In experiments on ZnP2 (P41212), the smallest direct gap is 2.46 eV (optical spectra). According to HSE06, ZnP₂ (Pna2₁) has a calculated smallest direct gap of 2.562 eV. At the r2SCAN+rVV10 level, CdPbF6 (R-3) shows a calculated smallest direct gap of 3.038 eV. According to HSE06, MgZn5O6 (P31m) has a calculated smallest direct gap of 2.922 eV. According to r2SCAN+D3(BJ), HgF (I4/mmm) has a calculated smallest direct gap of 2.915 eV. According to PBEsol, Ge₂C₃ (I4̄m2) (on the lattice of Si2C3) has a calculated smallest direct gap of 0.677 eV. According to HSE06, Al₄PAs₂Sb (P4̄2m) (-1.2% uniaxial strain along [110]) has a calculated smallest direct gap of 1.258 eV. According to DD-r2SCANH, SrAg₂Se₂ (P3̄m1) has a calculated smallest direct gap of 1.793 eV. According to HISS, SiGe₇ (P4̄m2) has a calculated smallest direct gap of 1.371 eV. According to r2SCAN, Ga₄BAs₃Sb₂ (Cm) has a calculated smallest direct gap of 0.728 eV. According to HSE06, rhombohedral BaBiO₃ (-1.6% uniaxial strain along [0001]) has a calculated smallest direct gap of 2.111 eV, an energy difference ΔE with respect to the unstrained lattice of 1.780 meV per atom and an applied uniaxial stress (σ > 0 for tension) of -2.187 GPa. According to HSE06+D3(BJ), C₄N₆ (Cmce) (at 6 GPa) has a calculated smallest direct gap of 2.664 eV. According to rSCAN, LiNbRhTl (F-43m) has a calculated smallest direct gap of 1.085 eV. According to HSE06, MgAl₂SnO₆ (R3) (+1.5% biaxial strain in the (0001) plane, other dimensions held) has a calculated smallest direct gap of 4.987 eV. At the PBEsol level, Sr₃CaO₄ (Cmmm) shows a calculated smallest direct gap of 3.197 eV. In the lab, unstrained SnS (orthorhombic, Pnma) shows a smallest direct gap of 1.3 eV (bulk). According to v2-sregTM, α-SnS (Pnma) (+3% biaxial strain in the (100) plane, other dimensions held) (remark: doubtful: the result may owe much to the strain of another method's geometry) has a calculated smallest direct gap of 1.539 eV. At the PBEsol level, Al₃As₂Sb (Imm2) shows a calculated smallest direct gap of 0.975 eV.